DFT results

When SiGeO4 in C2221 is calculated with RPBE, the cell volume per atom is 15.0 Å³/atom.
We ran PET-OMAD-S (machine-learned potential) on monoclinic GaAlSbP in Cm and found that its cell volume per atom is 24.2 Å³/atom.
In experiments on Cu2O (Pn-3m), the volume is 12.97 Å³/atom (diffraction). When Cu2O in Pn-3m is calculated with PET-OMAD-S (machine-learned potential), the cell volume per atom is 12.6 Å³/atom.
When Li2TeO3 (C2/m) is measured, the volume is 27.53 Å³/atom (diffraction). When monoclinic Li₂TeO₃ in C2/c is calculated with MACE-MPA-0+D3(BJ) (machine-learned potential), the cell volume per atom is 13.2 Å³/atom.
We ran MACE-MPA-0+D3(BJ) (machine-learned potential) on rhombohedral AlIn₂GaO₆ in R3 and found that its cell volume per atom is 10.8 Å³/atom.
We ran PET-OMAD-S (machine-learned potential) on hexagonal Hf₂S in P6₃/mmc and found that its cell volume per atom is 18.9 Å³/atom.
When rhombohedral BaSrHf₆O₁₂ in R3m is calculated with MACE-MPA-0 (machine-learned potential), the cell volume per atom is 13.5 Å³/atom.
Experiment gives InAs (F-43m) a volume of 27.79 Å³/atom (diffraction). We ran PET-OMat-S (machine-learned potential) on cubic InAs in F4̄3m and found that its cell volume per atom is 29.7 Å³/atom.